double perovskite barium yttrium tantalate in Fm-3m, cubic, at 2.5 gigapascals by r2SCAN -> calculated direct band gap 4.039 eV; vs experiment: Ba2YTaO6 (Fm-3m) at ambient pressure: band gap = 4.6 eV (powder, diffuse reflectance)
trigonal Bi6Te5Se in P3m1, trigonal, -2% (0001) biaxial strain by HSE06@PBE (remark: doubtful: the k-points may have missed a band edge, or a crossing of bands) -> calculated direct band gap 0.281 eV
tetragonal AgInMo2O8 (silver indium molybdate) in I-4, tetragonal, at 20 gigapascals by r2SCAN -> calculated direct band gap 0.868 eV
GeBi2Te4, sheet by GLLB-SC -> calculated direct band gap 1.856 eV
Sb3AsSe3 in R3m, -1.2% uniaxial strain along [1-100] by HSE06 -> calculated direct band gap 1.674 eV
tetragonal Ga2Al2PAs3 in P-4m2, tetragonal, +0.5% (001) biaxial strain by GW (G0W0@PBE) -> calculated direct band gap 1.835 eV
ScGa4Al3N8 in Pm by HSEsol -> calculated direct band gap 3.961 eV
hexagonal NaBeAs in P63/mmc, hexagonal, initial symmetry P63mc by mBJ -> calculated direct band gap 2.612 eV
monoclinic Ga8P3As3Sb2 in Pm, monoclinic by AM05 (remark: doubtful: the gap is so narrow that the bands may be crossed or inverted) -> calculated direct band gap 0.060 eV
beta-gallium selenide by GW (G0W0@PBE) -> calculated direct band gap 1.788 eV; vs experiment: smallest direct gap = 1.97 eV (powder, diffuse reflectance)
orthorhombic ordered GaP0.5As0.5 in Cmm2, orthorhombic, uniaxial [100] strain of -1% by PBEsol -> calculated direct band gap 1.051 eV; vs experiment: GaP0.5As0.5 (alloy, F-43m): smallest direct gap = 2.04 eV (polycrystal, 1e+17 carriers per cm³, 300 K, electroreflectance)
Pb2ZrTiO6 in I4mm, at 5 GPa by PBE -> calculated direct band gap 2.582 eV
orthorhombic Pb3Zr2TiO9 in Amm2, orthorhombic, at 4 gigapascals by PBE0 -> calculated direct band gap 4.714 eV
orthorhombic CdZnSnO4 in Imma, orthorhombic, +1.6% (010) biaxial strain by HSE06@PBE -> calculated direct band gap 1.967 eV
monoclinic MoSeTe in Pm, monoclinic, +0.8% (001) biaxial strain by vdW-DF-C09 -> calculated direct band gap 0.810 eV
tetragonal YInF6 in P4/mmm, tetragonal, +0.75% (110) biaxial strain by r2SCAN+SOC -> calculated direct band gap 5.754 eV
Si2N2O in Cmc21, -1.6% biaxial strain in the (001) plane by HSE06 -> calculated direct band gap 6.789 eV
trigonal HfZrS3Se in P3m1, trigonal, +3.6% (0001) biaxial strain, out-of-plane dimension fixed by HSE06@PBE -> calculated direct band gap 2.405 eV
tetragonal ordered ZnS0.5Se0.5 in P-4m2, tetragonal, uniaxial [100] strain of -1.5% by HSE06@PBE -> calculated direct band gap 2.689 eV
cubic Y2O3 (yttrium oxide) in Ia-3, cubic, at the lattice parameters of In2O3 by r2SCAN -> calculated direct band gap 5.251 eV; vs experiment: unstrained Y2O3 (Ia-3): band gap = 5.6 eV (approximate)
Pb7S4Se3 in R-3m, +1.5% uniaxial strain along [0001] by PBE -> calculated direct band gap 0.477 eV
orthorhombic ordered GaP0.75As0.25 in Amm2, orthorhombic, at 6 gigapascals by GW (G0W0@PBEsol) -> calculated direct band gap 1.887 eV
monoclinic TiPtSe4 in P2/m, monoclinic, at the lattice parameters of HfPtSe4 by r2SCAN+D3(BJ) -> calculated direct band gap 0.390 eV
Pb3Se2Te in Immm, -2.4% uniaxial strain along [010] by PBE -> calculated direct band gap 0.308 eV
orthorhombic Bi2S2ICl in Pmn21, orthorhombic by GW (G0W0@PBE) -> calculated direct band gap 2.725 eV
monoclinic NaLiTaNbO6 in C2, monoclinic, -1.5% [001] uniaxial strain, lateral dimensions fixed by PBE -> calculated direct band gap 3.921 eV
cubic LiCdF3 in Pm-3m, cubic by GW (G0W0@PBE) -> calculated direct band gap 7.444 eV
monoclinic RuO4 (ruthenium tetroxide) in C2/c, monoclinic by LDA -> calculated direct band gap 2.369 eV
Mg3Zr2O7 in Cmc21 by HSEsol -> calculated direct band gap 6.035 eV
Ag2CO3 in P21/m, -1.6% uniaxial strain along [010] by r2SCAN -> calculated direct band gap 1.560 eV
In4Al2P3As3 in Pmm2 by AM05 -> calculated direct band gap 0.697 eV
monoclinic TaNbO5 in Pm, monoclinic by HSE06@PBE -> calculated direct band gap 4.223 eV